L12 Pd3Sn (Pm-3m) by PBEsol → cell volume per atom 15.7 Å^3/atom [measured: volume 15.71 Å³/atom (diffraction)]
Pb2ZrTiO6 (P4mm), +2.4% biaxial strain in the (001) plane by PBEsol → cell volume per atom 13.7 Å^3/atom
PdAu4Cu3Sn4 (C2/m) by r2SCAN → cell volume per atom 18.3 Å^3/atom
Cd4CuGaO6 (P2/m), at 1.5 GPa by PET-OMat-S (machine-learned potential) → cell volume per atom 12.7 Å^3/atom
InGaO3 (R3c), +1.6% biaxial strain in the (11-20) plane by r2SCAN → cell volume per atom 11.3 Å^3/atom [measured: unstrained InGaO3 (P63/mmc): volume 11.42 Å³/atom (diffraction)]
Li4ZrTiSi2O10 (P4mm), +2.4% (001) biaxial strain by LAK → cell volume per atom 10.8 Å^3/atom
Hg4Sb (R-3m) by PBEsol → cell volume per atom 24.1 Å^3/atom
Sc4InN5 (R-3m), +1.5% biaxial strain in the (0001) plane by PET-OMAD-S (machine-learned potential) → cell volume per atom 11.7 Å^3/atom
FeCoAl2 (Fm-3m) by PW91 → cell volume per atom 11.7 Å^3/atom
Au3Ga (Pm-3m) by LDA → cell volume per atom 16.5 Å^3/atom
Cr3WSb4 (P2/m) by PBEsol → cell volume per atom 19.7 Å^3/atom
KLaMg2O4 (P4/mmm) by PBEsol → cell volume per atom 14.5 Å^3/atom
HFeO2 (Pmn2_1) by WC → cell volume per atom 6.8 Å^3/atom [measured: HFeO2 (Cmc21): volume 9.31 Å³/atom (diffraction)]
strontium hafnate (SrHfO3) (R3m) by PBEsol → cell volume per atom 13.9 Å^3/atom
AgNiSeTe (R3m), at 12 GPa by PW91 → cell volume per atom 18.0 Å^3/atom
Cd3SeTe2 (C222) by PET-OMat-S (machine-learned potential) → cell volume per atom 30.3 Å^3/atom
high quartz (silica), -2.4% (10-10) biaxial strain by rigid-ion Morse (force field) → cell volume per atom 13.5 Å^3/atom [measured: unstrained SiO2 (P6222): volume 13.23 Å³/atom (diffraction)]
Ta3VO10 (Pmm2) by PBE → cell volume per atom 12.4 Å^3/atom
Ga4AsSb3 (P-43m) by PBE+D3(BJ) → cell volume per atom 27.3 Å^3/atom
zinc metavanadate (ZnV2O6) (C2/m) by SevenNet-0 (machine-learned potential) → cell volume per atom 13.6 Å^3/atom [measured: ZnV2O6 (C2): volume 11.07 Å³/atom (diffraction)]
alpha-molybdenum disilicide (I4/mmm), at 16 GPa by PET-OMat-S (machine-learned potential) → cell volume per atom 12.7 Å^3/atom [measured: MoSi2 (I4/mmm) at ambient pressure: volume 13.42 Å³/atom (diffraction)]
Al2NP (P3m1), +1% (0001) biaxial strain by PBEsol → cell volume per atom 15.2 Å^3/atom
CoAgAl2 (P4/mmm), spins ferromagnetic by r2SCAN → cell volume per atom 13.8 Å^3/atom
marcasite-type FeSe2 (Pnnm), +2.4% uniaxial strain along [010] by LDA (remark: doubtful) → cell volume per atom 16.0 Å^3/atom [measured: unstrained FeSe2 (Pnnm): volume 16.58 Å³/atom (diffraction)]
LiAg3Ir2O6 (C2/m) by PBE → cell volume per atom 13.1 Å^3/atom [measured: volume 12.60 Å³/atom (298 K, diffraction)]
cubic barium titanate (Pm-3m), uniaxial strain ε = +1.5% along [111] by LDA → cell volume per atom 12.4 Å^3/atom [measured: unstrained BaTiO3 (Pm-3m): volume 13.14 Å³/atom (298 K, diffraction)]
Al3V3N8 (P-6), uniaxial strain ε = -0.8% along [1-100] by MACE-MPA-0 (machine-learned potential) → cell volume per atom 12.8 Å^3/atom
reidite (zirconium silicate) by PET-OMAD-S+D3(BJ) (machine-learned potential) → cell volume per atom 9.6 Å^3/atom [measured: volume 9.81 Å³/atom (diffraction)]
ZrTi5 (P-6m2), at 20 GPa by WC → cell volume per atom 15.4 Å^3/atom
InAlPSb (R3m), -1% (0001) biaxial strain by SevenNet-l3i5 (machine-learned potential) → cell volume per atom 28.1 Å^3/atom
InAl2SbAs2 (Imm2) by PET-OMAD-S (machine-learned potential) → cell volume per atom 26.5 Å^3/atom
AgSe2NbO7 (Cmcm) by r²SCAN+D3(BJ) → cell volume per atom 13.8 Å^3/atom [measured: volume 14.10 Å³/atom (293 K, diffraction)]